crystal; space group; case; method; remark; result; experimental value
bct Si; I4/mmm; -; PET-OMAD-S (machine-learned potential); -; "VRH shear modulus G 35.58 GPa; VRH-averaged elastic modulus E 93.37 GPa; stiffness matrix element C11 111.7 GPa; stiffness matrix element C12 72.28 GPa; stiffness matrix element C13 52.72 GPa; stiffness matrix element C33 172.4 GPa"; Si (Fd-3m): shear modulus 67 GPa (polycrystal, 298 K), Young's modulus 169 GPa (along cantilever length)
Ga4P3As; Amm2; P = 1.5 GPa; r2SCAN meta-GGA; -; hole effective mass (harmonic mean over directions) 0.206 m_e; -
W2SSe3; P2/m; -1% (001) biaxial strain; optB88-vdW; -; "strain energy per atom 3.060 meV atom⁻¹; mean in-plane normal stress in the tension-positive convention -2.392 GPa"; -
LiGaTe2; R-3m; -; GGA-PBE; -; "mean density of states in a window of roughly ±0.2 eV centred on E_F 0.383 states/eV per atom; mean Fermi speed 4.415 10⁵ m/s"; -
Zn2AsBr; R3m; -; DFT-LDA; -; minimum optical phonon frequency ω_min at the Γ point (imaginary modes negative) 32.15 cm⁻¹; -
antiperovskite Ca3PbO; Pm-3m; uniaxially strained by +2% along [110], zero transverse strain; GGA-PBEsol; -; "strain energy per atom 3.150 meV atom⁻¹; uniaxial stress σ (positive in tension) 2.302 GPa"; -
ZrNb3; Cmmm; -1.2% (001) biaxial strain; GGA-PBEsol; -; V/N 18.4 Å3/atom; -
Ge2SSe3; -; atomically thin sheet, cell parameters taken from Sn2SSe3; GGA-PBE; -; theoretical E_g (direct) 0.512 eV; -
AlNbO4; P-4m2; -; DFT-LDA; -; "unit-cell edge length a 3.357 Å; c lattice constant 5.056 Å; D_calc 5.360 g/cm3; avg. NN distance r_NN 1.892 Å"; -
TaVCN; P4/mmm; -; PET-MAD-S 1.6 (machine-learned potential); without LO-TO splitting; ω_max(Γ) 599 cm⁻¹; -
ZrSiO4; F-43m; cell parameters taken from GeSiO4; SevenNet-l3i5 (machine-learned potential); without LO-TO splitting; ω_max(Γ) 1377 cm⁻¹; unstrained ZrSiO4 (zircon, tetragonal, I41/amd): highest zone-centre phonon 1008 cm⁻¹ (Raman spectroscopy)
PbZrO3; Amm2; biaxially strained by +3% in the (001) plane, cell otherwise fixed; MACE-MPA-0 (machine-learned potential); -; "strain energy per atom 25.66 meV atom⁻¹; mean in-plane normal stress in the tension-positive convention 8.416 GPa"; -